Simulation summary

ordered Cs₁.₅Rb₀.₅CdPb in No. 6, neutral Pb on the Cd site (Pb(Cd)), 32-atom cell / r²SCAN50 / calculated widest gap in the density of states around E_F 2.266 eV / calculated gap between the highest occupied and lowest unoccupied levels 2.266 eV
Nb9Pd25Ge2 in C2, far pair / r²SCAN / closest separation of the Ge atom pair 4.789 angstrom
Sc5CN4 in I4/m, (001) surface, 6.7 Å film / HSE / calculated energy gap 0.00 eV
SrMgZn₂ intermetallic in No. 166, (112̄0) surface plane, 6.9 Å film / r²SCAN (remark: doubtful: it includes the strain energy of another functional's geometry) / γ_surf 0.77 J/m2
BiSBr in P21/m, sheet, 1 layer / r²SCAN+D3(BJ) / EA 4.77 eV
ordered Ga₂.₅Al₀.₅N₂As in No. 8, Sb dopant on a N site (Sb(N)) (site 2 of 4), 1 in 12 / r²SCAN+D3(BJ)-ATM / substitution energy E_sub 1.57 eV
MnPt₂Ni₉ intermetallic, thin film exposing the (0001) face, about 12 Å thick ({111} on the underlying cubic axes), with Fe for the outermost Ni / HSE (remark: doubtful) / vacuum work function 5.01 eV
ordered Sr₀.₇₅Ca₀.₂₅Zn in No. 123 / GGA-PBEsol / density of electronic states g(E) within roughly 0.4 eV on either side of the Fermi level 0.680 states/eV per atom
δ-Pd₂Al₃, Nb dopant on a Pd site (Nb(Pd)), 1 in 18 / LDA / density of electronic states g(E) within roughly 0.4 eV on either side of the Fermi level 0.329 states/eV per atom
NbRh₂Zn intermetallic in No. 139, (100) surface plane, 8.1 Å film / HSE / calculated energy gap 0.00 eV
Y5SnTe4 in I4/m, neutral Y vacancy (next to 1 Sn and 5 Te), 30-atom cell, from the pure elements / LDA (remark: doubtful: it includes the strain energy of another functional's geometry) / formation enthalpy 1.50 eV
Sr3Rh8B6 in Fmmm, Ga substituting for B (5-fold site), 1 in 12 / HSE / density of electronic states g(E) within roughly 0.4 eV on either side of the Fermi level 0.212 states/eV per atom
Y₄SiPTe₂ in No. 10, Sn dopant on a Si site (Sn(Si)), 1 in 4 / LDA (remark: doubtful: it includes the strain energy of another functional's geometry) / substitution energy E_sub 0.42 eV
pyrite-type SiN₂, Ru dopant on a Si site (Ru(Si)), 12.5% Ru / TASK / cell spin magnetic moment 1.999 Bohr magnetons / largest single-site spin moment (m_max) 1.488 Bohr magnetons
RuCu₄Al₁₀ intermetallic in No. 139 / r²SCAN / unit-cell edge length a 4.056 angstrom / lattice parameter c 29.11 angstrom
Cu2HgSnTe4 in I-42m, In substituting for Cu, 1 in 8 / LDA (remark: doubtful: it includes the strain energy of another functional's geometry) / substitution energy E_sub 0.52 eV
Pt2NiCu5 in Pbam, neutral Cu-on-Ni antisite, 32-atom cell / GGA-PBEsol / density of electronic states g(E) within roughly 0.4 eV on either side of the Fermi level 0.728 states/eV per atom
La6ZnIn in I4/mmm, (100) surface, 7.9 Å film / SevenNet-l3i5 (machine-learned potential) / γ_surf 0.40 J/m2
Fe2PtPdNi8 in P4/mmm, neutral Ni vacancy (site 3 of 3), 48-atom cell, from the pure elements / MACE-MPA-0 (machine-learned potential) / formation enthalpy 1.45 eV
InGa3N4 in I-42m, (100) surface, 11.6 Å film / LDA (remark: doubtful: it includes the strain energy of another functional's geometry) / γ_surf 2.47 J/m2
ordered Cd₀.₈Hg₀.₂Se₀.₂Te₀.₈ in No. 82 / SevenNet-l3i5 (machine-learned potential) / bulk modulus K 36 GPa
SrMgZn intermetallic in No. 129, (101) surface plane, 7.9 Å film / r²SCAN+rVV10+SOC / vacuum work function 3.44 eV
scheelite-type calcium molybdate, Ta dopant on a Mo site (Ta(Mo)), 1 in 8 / GGA-PBEsol / calculated widest gap in the density of states around E_F 3.178 eV / calculated gap between the highest occupied and lowest unoccupied levels 0.000 eV; vs experiment: undoped CaMoO4 (tetragonal scheelite, I41/a): band gap = 3.79 eV (powder, UV-vis diffuse reflectance)
MgZn₅S₂Se₄ in No. 8 / HSE / formation energy per atom -0.98 eV per atom